Calculated properties

Q: What does CHGNet 0.3.0 (machine-learned potential) give for ordered Sn0.5Ge0.5O2 [Cmmm] (+1% uniaxial deformation along [100])?
A: The energy relative to the unstrained cell is 0.995 meV/atom and the uniaxial stress, positive in tension is 2.811 GPa.

Task: estimate the MACE-MPA-0 (machine-learned potential) result for KFeSSe [Cc] (remark: not the ground state).
Answer: bulk modulus 19 GPa

Task: estimate the DFT (PBE) result for Ba2LaNbO6 [C2/m] (ε_biax = -1% in the (001) plane).
Answer: volume 16 Å³ per atom
In experiments on unstrained Ba2LaNbO6 (C2/m), the volume is 15.61 Å³/atom (300 K, diffraction).

Q: What does DFT (PBEsol) give for Na2Nb3S6 [R32] (+2% uniaxial strain along [0001])?
A: The lattice constant a is 5.772 Å, the lattice constant c is 44.04 Å, the density is 4.055 g/cm³, the mean distance to the nearest neighbour is 2.539 Å, the shortest distance from Nb to its first shell of neighbours is 2.465 Å and the longest distance from Nb to its first shell of neighbours is 2.477 Å.

Q: What does DFT (PBE) give for AgCu5Pb2 [Amm2]?
A: The formation energy is 0.2 eV per atom.

Task: estimate the DFT (PBEsol) result for Be3ZnS3Se [R3m].
Answer: mean electron effective mass 0.38 electron masses

Q: What does DFT (PBE) give for a sheet of W3Se5S (+1% biaxial strain in its plane) (remark: doubtful)?
A: The electron affinity is 3.7 eV.

Q: What does r²SCAN+rVV10 give for CdHgSeTe [Pmm2] (ε_biax = -2% in the (001) plane)?
A: The volume is 31 Å³ per atom.

Q: What does DFT (PBE) give for K2SnGeCl6 [P4/mmm] (remark: doubtful: so small a gap may close between the k-points)?
A: The calculated band gap is 0.0 eV.

Q: What does r2SCAN meta-GGA give for GaSc5N6 [P-6m2] (+3% uniaxial deformation along [0001])?
A: The mean electron effective mass is 0.58 electron masses.

Q: What does DFT (PBEsol) give for Pt2Pd2GeSi3 [Pm]?
A: The shortest distance from Pt to its first shell of neighbours is 2.423 Å and the longest distance from Pt to its first shell of neighbours is 2.979 Å.

Task: estimate the MACE-MPA-0 (machine-learned potential) result for L12 Fe3Ni [Pm-3m] (+1% uniaxial deformation along [001]).
Answer: energy relative to the unstrained cell 0.194 meV/atom and uniaxial stress, positive in tension 0.556 GPa

Task: estimate the MACE-MPA-0 (machine-learned potential) result for MgCd2Zn3O6 [P3m1].
Answer: volume 14 Å³ per atom

Task: estimate the DFT (PBEsol) result for PdSe [Fm-3m].
Answer: volume 18 Å³ per atom
In the lab, PdSe (P42/mbc) shows a volume of 19.50 Å³/atom (153 K, diffraction).

Q: What does DFT (PBEsol) give for B3 AlP (ε_biax = +2% in the (111) plane)?
A: The lattice constant a is 5.525 Å, the density is 2.284 g/cm³, the mean distance to the nearest neighbour is 2.372 Å, the shortest distance from Al to its first shell of neighbours is 2.372 Å, the longest distance from Al to its first shell of neighbours is 2.399 Å and the strain normal to the (111) plane is -1.089 %.
As measured, unstrained AlP (F-43m) has a = 5.467 Å. As measured, unstrained AlP (cubic, F-43m) has a density of 2.4 g/cm³ (300 K).

Task: estimate the DFT-LDA result for HfSTe [P-6m2].
Answer: density of states within about 0.2 eV of the Fermi level 0.527 states/eV per atom

Task: estimate the DFT (PBEsol) result for ZrGe2SiO8 [Cmmm] (ε_biax = -1.6% in the (001) plane).
Answer: lowest optical phonon at the zone centre (negative if imaginary) -118.5 cm⁻¹, mean electronic relative permittivity 4.524 and long-wavelength refractive index (mean over directions) 2.127

Task: estimate the r2SCAN meta-GGA result for Li5NiSi2O8 [C2].
Answer: largest spin moment on one atom 1.960 μB

Q: What does DFT (PBE) give for YHF2 [P4/mmm] (remark: without LO-TO splitting)?
A: The highest zone-center phonon frequency is 1315 cm⁻¹.

Q: What does DFT (PBE) give for K2NaAlAs2 [Ibam]?
A: The volume is 28 Å³ per atom.

Task: estimate the WC result for AgFeMnO4 [Imma] (remark: not the ground state).
Answer: density of states within about 0.4 eV of the Fermi level 0.536 states/eV per atom, spin polarisation near the Fermi level -13.61 % and largest spin moment on one atom 3.489 μB

Q: What does MACE-MPA-0 (machine-learned potential) give for PtNiGe2 [Pmc21] (+2.4% biaxial strain in the (001) plane)?
A: The energy relative to the unstrained cell is 6.817 meV/atom and the mean in-plane stress, positive in tension is 2.908 GPa.

Task: estimate the r²SCAN+rVV10 result for Pd5B [I4/mmm].
Answer: density of states within about 0.2 eV of the Fermi level 0.643 states/eV per atom

Q: What does DFT (PBEsol) give for Ta2Ti3CN4 [Cm]?
A: The mean distance from the Ti site to its 6 nearest neighbours is 2.174 Å.

Q: What does DFT (PBEsol) give for Pb3SnTi2O9 [P4/mmm]?
A: The formation energy is -2.0 eV per atom.

Q: What does rev-vdW-DF2 give for SnZnSe2 [P-6m2]?
A: The volume is 31 Å³ per atom.

Task: estimate the DFT-LDA result for Sr2ZrHfO6 [I4/m] (remark: doubtful: it includes the strain energy of another functional's geometry).
Answer: formation energy -3.8 eV per atom

Task: estimate the TPSS result for MnBN2 [P-3m1] (at 8 GPa).
Answer: density of states within about 0.2 eV of the Fermi level 0.498 states/eV per atom

Q: What does DFT (PBE) give for In2Ga5P7 [R3m] (ε_biax = -0.75% in the (0001) plane)?
A: The hole mass (harmonic mean over directions) is 0.224 m_e, the energy relative to the unstrained cell is 1.366 meV/atom and the mean in-plane stress, positive in tension is -1.215 GPa.

Q: What does r2SCAN meta-GGA give for Fe3Sn [P6_3/mmc] (magnetic ordering: ferromagnetic) (remark: doubtful: it includes the strain energy of another functional's geometry)?
A: The formation energy is 0.1 eV per atom.

Task: estimate the PBE+D3(BJ) result for NbWS4 [P-6m2] (-1% uniaxial deformation along [11-20]).
Answer: volume 18 Å³ per atom

Q: What does GFN1-xTB (tight binding) give for IrNi3Si8 [P4/mmm] (remark: without LO-TO splitting)?
A: The highest zone-center phonon frequency is 294 cm⁻¹.